Lu5Pd2Sb [I4/mcm]; r²SCAN; calculated E_g: 0.00 eV
NaTl2LuF6 [I4/m]; DD-RSH-CAM with spin-orbit coupling; calculated E_g: 7.26 eV
RbKBiAs [P212121]; HSE06; calculated E_g: 0.98 eV
HfCu2P2 [P-3m1]; HSE06; calculated E_g: 0.00 eV
CuZn2GaSe4 [Pmn21]; r2SCANh; calculated E_g: 1.83 eV
WZ GaAs; HSE06; calculated E_g: 1.44 eV [lab value: GaAs (F-43m): band gap 1.42 eV (298 K, direct)]
Tl2InBr3 [Cmcm]; r2SCAN+rVV10; calculated E_g: 1.89 eV
Na2FeF6 [P42/mnm]; r2SCAN+U; calculated E_g: 0.69 eV
RbAu2Br7 [C2]; HSE06; calculated E_g: 1.66 eV
FeVSiO5 [C2/c]; PBE+U; calculated E_g: 0.53 eV
Lu2NbO5(OH) [P21]; r²SCAN; calculated E_g: 4.20 eV
Na3P [P63cm]; HSEsol; calculated E_g: 1.08 eV
CsHSO4·H2O [P21]; r2SCAN+rVV10; calculated E_g: 6.08 eV
LiSbO3 [C2/m]; HSE06; calculated E_g: 4.82 eV
Ba3(AsO4)As [R3m]; HSE06; calculated E_g: 1.70 eV
Cs2BiClF4 [P4/mmm]; HSE06; calculated E_g: 4.59 eV
ZnInSbTe [Pmn21]; HSE06; calculated E_g: 1.06 eV
LiGe4P3 [Amm2]; r²SCAN; calculated E_g: 0.00 eV
CaSO4 [I41/amd]; DD-RSH-CAM; calculated E_g: 10.74 eV
CsNi3S4 [P6/mmm]; HSE06; calculated E_g: 0.00 eV
La2HfO5 [C2/c], no spin; r²SCAN; calculated E_g: 3.80 eV
orthorhombic HgO; HSE06; calculated E_g: 2.47 eV [lab value: band gap 2.19 eV (photoconductivity)]
Gd5Cu10Ge3Si7 [I4mm]; r2SCAN+rVV10; calculated E_g: 0.00 eV
SbSI [Pnma]; PBE; calculated E_g: 1.64 eV [lab value: band gap 1.89 eV (paraelectric orthorhombic Pnma, single crystal, 300 K, optical absorption spectroscopy)]
Ti2NiAl4Si2 [I4/mmm]; r²SCAN; calculated E_g: 0.00 eV
CaIrSi [P4/nmm]; PBE; calculated E_g: 0.00 eV
Na2CdGe [Cmcm]; r²SCAN; calculated E_g: 0.00 eV
CrV3AsSe3 [P3m1]; r²SCAN; calculated E_g: 0.32 eV
LuCo2B6 [Immm]; r²SCAN; calculated E_g: 0.00 eV
Rb3Mn2As2Cl [Cmcm]; r2SCAN+rVV10; calculated E_g: 0.58 eV
BiThO2F3 [P21/m]; HSE06; calculated E_g: 4.80 eV
Sr3MoO6 [P-1]; HSE06; calculated E_g: 3.38 eV